Simulation summary

| formula | symmetry | system | functional | remark | result | experiment |
|---|---|---|---|---|---|---|
| FeCo2Ni2Zn | P4/mmm | - | DFT (r2SCAN) | - | density ρ 8.71 g/cc; energy relative to competing phases 78 meV per atom; cohesion energy 4.24 eV atom⁻¹; Fermi-level density of states 0.65 per eV per atom | - |
| GaPt2Ge | P21/c | - | DFT (r2SCAN) | - | G-modulus 62 GPa; Young modulus 166 GPa | - |
| BiS2 | C2/m | - | vdW-DF-cx | - | energy barrier for interlayer sliding 6.73 meV/Å^2 | - |
| Ga2InSb3 | Cc | (010) surface plane | r2SCAN+rVV10 | - | ionization potential (IP) 4.7 eV | - |
| CuP15 | P21/c | no spin | DFT (r2SCAN) | - | heat of formation -0.1 eV atom⁻¹ | - |
| Ga3Ta2Zr3C | Cmcm | (001) surface plane | DFT (r2SCAN) | - | γ_surf 1.8 J/m^2 | - |
| Be7O6S | R3 | - | a fit to the RPA's screening (on r2SCAN's bands) | - | range-separation parameter of the model dielectric function 1.49 Å⁻¹ | - |
| GdLiH2O | Pnma | - | DFT (r2SCAN) | - | magnetization M 0.0 μB per atom | - |
| NaLiCdSnS4 | P2/m | (112) surface | HSE06, as a correction to r2SCAN+rVV10 | - | ionization energy I from DFT-HSE06 5.88 eV; electron affinity χ calculated with HSE06 4.55 eV | - |
| AlSmO3 perovskite | - | - | hybrid DFT (HSE06) | 4f moments left out | magnetization M 0.0 μB per atom | - |
| Al(NH3)PO4 | P3 | - | r2SCAN+rVV10 | - | B_0 29 GPa | - |
| HgAg4Ge2S7 | Cc | - | hybrid DFT (HSE06) | - | cell volume per atom 23 Å3/atom | volume 22.32 Å³/atom (diffraction) |
| Au2Pt4NiCo2 | C2/m | - | DFT (r2SCAN) | - | largest local moment 2.18 μB; magnetisation μ_0M 0.00 T; magnitude of the spin polarisation of the Fermi-level density of states 0.00 %; energy advantage of parallel spin alignment over the best alternative arrangement -11 meV per magnetic atom | - |
| AlRbO2 | I-42d | - | DFT (r2SCAN) | - | B_0 76 GPa | - |
| GaFe2B2 | I41/amd | (001) surface plane | DFT (r2SCAN) | - | γ_surf 1.6 J/m^2 | - |
| BeMgTe2 | I-42d | (103) surface plane | DFT (r2SCAN) | - | γ_surf 0.5 J/m^2 | - |